- LiBe<sub>2</sub>(BO<sub>3</sub>)F<sub>2</sub> [P1, no. 1]: r²SCAN+rVV10 average volume per atom 9 Å3/atom
- GaCrS<sub>3</sub> [Pnma, no. 62]: PBE net magnetization 0.0 μB per atom
- CeN [Fm-3m, no. 225]: PBE average volume per atom 16 Å3/atom; vs lab value: volume 15.73 Å³/atom (diffraction)
- Zr2Cu [I4/mcm]: PBE enthalpy of formation -0.1 eV per atom; vs lab value: Zr2Cu (I4/mmm): formation enthalpy -33 kJ/mol, or -0.114 eV per atom (by calorimetry)
- K<sub>2</sub>LiFeCl<sub>6</sub> [P2<sub>1</sub>/c, no. 14]: r²SCAN+U+rVV10 maximum atomic magnetic moment μ<sub>max</sub> 3.97 Bohr magnetons, volume magnetization μ<sub>0M</sub> 0.00 T, magnetic energy difference ΔE = E<sub>other</sub> − E<sub>FM</sub> (lowest-energy other order) -119 meV per magnetic atom
- LiErSn [P63mc]: PBE average volume per atom 23 Å3/atom
- LiCrO<sub>2</sub> [Cmc2<sub>1</sub>, no. 36]: r2SCAN net magnetization 0.0 μB per atom
- ReMn [Pnma, no. 62], spin-restricted: r2SCAN average volume per atom 13 Å3/atom
- LaPt<sub>3</sub>S<sub>4</sub> [Pm-3n, no. 223]: r2SCAN incompressibility 126 GPa
- PaO<sub>2</sub>H [Fm-3m, no. 225]: r2SCAN average volume per atom 10 Å3/atom
- YOI [P4/nmm, no. 129]: r²SCAN+D4 enthalpy of formation -3.0 eV per atom
- KNbO<sub>2</sub> [P6<sub>3</sub>/mmc, no. 194]: r²SCAN+rVV10 average volume per atom 12 Å3/atom
- EuAgBi [P6<sub>3</sub>mc, no. 186]: r2SCAN maximum atomic magnetic moment μ<sub>max</sub> 6.90 Bohr magnetons, volume magnetization μ<sub>0M</sub> 0.97 T, absolute value of the spin polarization at E<sub>F</sub> 100 %, magnetic energy difference ΔE = E<sub>other</sub> − E<sub>FM</sub> (lowest-energy other order) 6 meV per magnetic atom
- FeRhO<sub>4</sub> [Cmmm, no. 65]: r²SCAN+U average volume per atom 10 Å3/atom
- rhombohedral YOCl: vdW-DF-cx calculated bandgap 4.3 eV
- TbIrPt<sub>2</sub>Ge<sub>4</sub> [C2/m, no. 12]: r2SCAN (remark: 4f moments left out) net magnetization 0.0 μB per atom